Calculated properties

[PBEsol] Mo1 P1 (No. 109), constrained to the TaP lattice: ΘD (elastic) = 504.6 K [experiment: unstrained Mo1 P1 (hexagonal WC-type, P-6m2): Debye temperature 573 K (single crystal, calorimetric, specific heat)]
[GFN1-xTB (tight binding)] S1 Se1 W1 (No. 187): average volume per atom = 18 Å³ per atom
[LDA] Cu1 O4 Sn2 Zn1 (No. 99): N(E) within ~0.2 eV of EF = 0.250 states/eV per atom
[PET-OMat-S (machine-learned potential)] Cu1 Nb1 O3 (No. 167), -1.2% [11̄00] uniaxial strain: total energy per atom referenced to zero strain = 0.747 meV per atom, stress along the uniaxial loading direction (positive for tension) = -1.780 GPa
[MACE-MPA-0 (machine-learned potential)] Cd1 Ga2 Li2 Sn1 (No. 160): lowest zone-centre optic mode frequency (negative when imaginary) = 45.51 cm⁻¹
[PET-MAD-S 1.6 (machine-learned potential)] CuIn4 (C2/m) (remark: doubtful: it relaxed to a cell whose proportions differ from the given one's by over 8%; without LO-TO splitting): highest Γ-point phonon frequency = 179 cm⁻¹
[SevenNet-l3i5 (machine-learned potential)] CdNi2Si (P63/mmc): lowest zone-centre optic mode frequency (negative when imaginary) = 82.88 cm⁻¹
[rev-vdW-DF2] Fe3 Mg1 Se4 (No. 115), ferromagnetic configuration: N(E) within ~0.4 eV of EF = 0.887 states/eV per atom, spin polarisation in the vicinity of the Fermi level = -34.64 %, largest local spin magnetic moment μ_spin = 3.079 μB
[PBE] Ge1 O8 Ti3 (No. 12): conduction-band effective mass = 0.76 m₀
[LDA] Hg1 Pb1 S1 Se1 (No. 123): average volume per atom = 23 Å³ per atom
[PBEsol] Al12 Mo1 (No. 204), +2.25% shear deformation between [110] and [001]: average nearest-neighbour interatomic distance = 2.715 angstrom, shortest bond length from Mo to its first coordination sphere = 2.701 angstrom, d_max from Mo to its first coordination shell = 2.731 angstrom
[GFN1-xTB (tight binding)] O1 Sn6 (No. 163): average volume per atom = 18 Å³ per atom
[SevenNet-l3i5 (machine-learned potential)] Co1 Cu2 Pt1 (No. 160) (remark: without LO-TO splitting): highest Γ-point phonon frequency = 289 cm⁻¹
[PBEsol] O4 Si1 Ti1 (No. 216) (remark: doubtful): lowest zone-centre optic mode frequency (negative when imaginary) = 16.98 cm⁻¹
[MACE-MPA-0+D3(BJ) (machine-learned potential)] Al2 N1 P1 (No. 187): average volume per atom = 16 Å³ per atom
[PET-MAD-S 1.6 (machine-learned potential)] HgZnSe2 (R3m), +1.6% biaxial strain in the (11-20) plane: average volume per atom = 27 Å³ per atom
[LDA] K1 O6 Sc1 Sn2 (No. 38), at 16 GPa: average volume per atom = 12 Å³ per atom
[PBEsol] Al1 Ga3 In2 N6 (No. 8) (remark: doubtful): orientationally averaged effective hole mass (harmonic average) = 0.304 m₀
[PBE] Mo1 N2 W1 (No. 164): lowest zone-centre optic mode frequency (negative when imaginary) = 131.8 cm⁻¹
[PBEsol] Cu3 Mn1 (No. 47), (001) plane strained biaxially by +3%: unit-cell parameter a = 2.580 angstrom, b-axis lattice constant = 3.786 angstrom, cell parameter along the c axis = 5.018 angstrom, density = 8.319 g cm⁻³, average nearest-neighbour interatomic distance = 2.492 angstrom, shortest bond length from Mn to its first coordination sphere = 2.509 angstrom
[SevenNet-l3i5 (machine-learned potential)] Co1 Si2 (No. 139), at 4 GPa: enthalpy relative to the P3̄m1 phase = -108.5 meV per atom
[SevenNet-0 (machine-learned potential)] WMn3Co4P4 (Pm) (remark: without LO-TO splitting): highest Γ-point phonon frequency = 376 cm⁻¹
[PBE] L10 NiCu (P4/mmm): ρ0λ along c = 9.289 10⁻¹⁶ Ω m²
[MACE-MPA-0 (machine-learned potential)] Ni3 O6 S1 (No. 146), (0001) plane strained biaxially by +1.5% (remark: not the ground state): total energy per atom referenced to zero strain = 5.679 meV per atom, average of the two in-plane principal stresses (tension taken as positive) = 6.341 GPa
[PBE] safflorite (CoAs₂) (No. 58): unit-cell parameter a = 5.119 angstrom, b-axis lattice constant = 5.906 angstrom, cell parameter along the c axis = 3.120 angstrom, density = 7.349 g cm⁻³, average nearest-neighbour interatomic distance = 2.355 angstrom, shortest bond length from Co to its first coordination sphere = 2.355 angstrom [experiment: density 7.2 g/cm³ (orthorhombic)]
[r²SCAN] N6 Nb1 Ta5 (No. 8), at 10 GPa: unit-cell parameter a = 10.32 angstrom, b-axis lattice constant = 5.773 angstrom, cell parameter along the c axis = 5.161 angstrom, density = 13.49 g cm⁻³, average nearest-neighbour interatomic distance = 2.066 angstrom, shortest bond length from Nb to its first coordination sphere = 2.155 angstrom
[r²SCAN] Hg1 Se1 Te1 Zn1 (No. 160), (101̄0) plane strained biaxially by -1%: cell parameter along the c axis = 21.00 angstrom, density = 6.844 g cm⁻³, average nearest-neighbour interatomic distance = 2.546 angstrom, shortest bond length from Se to its first coordination sphere = 2.429 angstrom, d_max from Se to its first coordination shell = 2.682 angstrom, lattice strain perpendicular to the (101̄0) planes = 0.965 %
[PBE] Fe1 Mn1 Pd6 (No. 225), (001) plane strained biaxially by +3%: computed band gap Eg = 0.0 eV
[PBE] Hf1 O4 Ti1 (No. 119), +1.5% biaxial strain parallel to (001), zero out-of-plane strain (remark: without LO-TO splitting): highest Γ-point phonon frequency = 616 cm⁻¹
[PBEsol] Hf4SeS3Te4, sheet, +1% biaxial strain in its plane: average nearest-neighbour interatomic distance = 2.652 angstrom, geometric thickness (center to center of the outermost atoms) = 3.365 angstrom, shortest bond length from Hf to its first coordination sphere = 2.519 angstrom, d_max from Hf to its first coordination shell = 2.884 angstrom
[PBE] Cu2 Ti1 Zr1 (No. 99) (remark: doubtful: it includes the strain energy of another functional's geometry): formation enthalpy = -0.1 eV per atom
[PBEsol] Cu1 In1 O1 (No. 67), at 2.5 GPa (remark: doubtful): N(E) within ~0.2 eV of EF = 0.114 states/eV per atom